r2SCAN+U predicts that Ra2CrNbO6 [Fm-3m] has a saturation magnetisation μ_0M_s of 0.00 T.

PBE gives Ni3Ga7 [Im-3m] a bulk elastic modulus of 101 GPa.

r2SCAN+D3 gives divanadium nitride [Pmmn] a calculated density of 6.21 g/cc, a decomposition energy (negative if stable) of 175 meV atom⁻¹ and a DOS at EF of 0.70 per eV per atom. In the lab, V2N (P-31m) shows a density of 5.99 g/cm³ (specific gravity).

r²SCAN gives YCo5 [P-3m1] (remark: the magnetic order is undecided) a net magnetic moment μ of 0.00 μ_B/atom. In the lab, YCo5 (P6/mmm) shows a saturation moment per atom of 1.283 μB (powder, 4.24 K, magnetization in fields up to 70 kOe).

PBE gives DyAu2Ga [P21/c] a calculated density of 12.97 g/cc and a DOS at EF of 0.36 per eV per atom.

r2SCAN+U predicts that Cr3F7 [P2/c] has a calculated density of 3.49 g/cc.

PBE predicts that Y2MgAs2 [P4/mbm] has a calculated density of 5.15 g/cc, an E_coh of 4.29 eV atom⁻¹ and a DOS at EF of 0.11 per eV per atom.

r2SCAN+U predicts that LiMnCrF6 [P42nm] has an energy by which FM order is favored over the best competing order of -1 meV per magnetic atom.

HSE06 predicts that Sr2CaMoO6 [Pmmn] has a calculated smallest direct band-gap energy Eg,dir of 3.51 eV. Experimentally, Sr2CaMoO6 (P21/c) has a band gap of 2.7 eV (powder, diffuse reflectance).

r²SCAN predicts that TaVMoOs [F-43m] has a calculated density of 14.25 g/cc, a decomposition energy (negative if stable) of 49 meV atom⁻¹, an E_coh of 6.96 eV atom⁻¹ and a DOS at EF of 0.269 per eV per atom.

HSE06 gives GaTiTaO6 [P42nm] a calculated band gap Eg of 3.56 eV.

r²SCAN predicts that LuCuB5O10 [Ibam] has a calculated density of 4.56 g/cc, a decomposition energy (negative if stable) of 21 meV atom⁻¹ and an E_coh of 6.56 eV atom⁻¹.

r²SCAN gives iron(II) sulfide [P63mc] a calculated density of 4.92 g/cc and an E_coh of 4.28 eV atom⁻¹. As measured, FeS (phase not stated) has a cohesive energy of 792 kJ/mol, or 4.1 eV per atom (heats of formation). As measured, FeS (troilite, P-62c) has a density of 4.83 g/cm³ (298 K, X-ray cell volume).

HSE06 predicts that IrSe2Br [Pca21] has a calculated smallest direct band-gap energy Eg,dir of 1.98 eV.

optB86b-vdW predicts that Sn3Br2Cl4 [Amm2] has a cell volume per atom of 26.7 Å3/atom.

PBE gives Ru2IrSb3S3 [Pc] a net magnetic moment μ of 0.00 μ_B/atom.

PBE predicts that cubic silicon diphosphide (without spin polarization) has a modulus of rigidity of 78 GPa and a Young's modulus E of 188 GPa.

PBE gives OsSbTe [P21/c] a cell volume per atom of 22.9 Å3/atom.

r2SCAN with independent particles and G0W0's gap predicts that α-lanthanum sesquisulfide (gap: G0W0, wavelength: 589, thickness: 500) has a spread of the absorption onset energy E_onset between polarisations of 0.52 eV and an α(589 nm) of 0.00 per μm.

r²SCAN gives VRe3Ni2 [Pm] (without spin polarization) a calculated density of 15.40 g/cc, an E_coh of 6.15 eV atom⁻¹ and a DOS at EF of 0.89 per eV per atom.

HSE06 gives KNOF2 [Pnma] a calculated smallest direct band-gap energy Eg,dir of 5.15 eV.

r2SCAN+rVV10 predicts that Gd2CuSb4 [P-4m2] has an E_f of -0.80 eV atom⁻¹.

r2SCAN+U predicts that Cs3NiO2(O2)2 [P-1] has a cell volume per atom of 22.9 Å3/atom.

the learned potential PET-OMATPES (at r2SCAN's structures) gives W6Ni8Be15 [Fm-3m] a MLIP formation energy of -0.299 eV atom⁻¹, a MLIP energy relative to the mixture or to the other trial of 80 meV atom⁻¹ and a MLIP pressure at the DFT cell of 1 GPa.

r²SCAN gives monoclinic Cu2GeS3 [Cc] an E_f of -0.41 eV atom⁻¹. In the lab, it shows a formation enthalpy of -214 kJ/mol (by electromotive force measurements).

r²SCAN predicts that Ca3(SO4)2(TeO3) [P1] has a calculated band gap Eg of 4.91 eV.

r²SCAN gives CeCoZn [Pnma] a calculated density of 8.43 g/cc, an E_coh of 3.57 eV atom⁻¹ and a DOS at EF of 0.81 per eV per atom.

r2SCAN+U predicts that Mn3Fe3W2O12 [P1] has a cell volume per atom of 11.3 Å3/atom.

r²SCAN gives GdHfN2 [R-3m] a maximum magnetic moment on an individual atom of 6.91 μB, a saturation magnetisation μ_0M_s of 0.00 T, a modulus of the electron spin polarization P(EF) of 0.0 % and an energy by which FM order is favored over the best competing order of -1 meV per magnetic atom.

r2SCAN+rVV10 predicts that TlSe-type In0.5Ga0.5Se (remark: the crystal is unstable) has a ΔE for loss of solid elemental Se of 0.97 eV per Se atom.

HSE06 predicts that K2Ni3S4 [Fddd] has a calculated smallest direct band-gap energy Eg,dir of 2.44 eV.

r2SCAN+rVV10 predicts that cesium hexachlorobismuthate(III) [I4/m] has a cell volume per atom of 38.3 Å3/atom. Experimentally, Cs3BiCl6 (C2/c) has a volume of 36.04 Å³/atom (diffraction).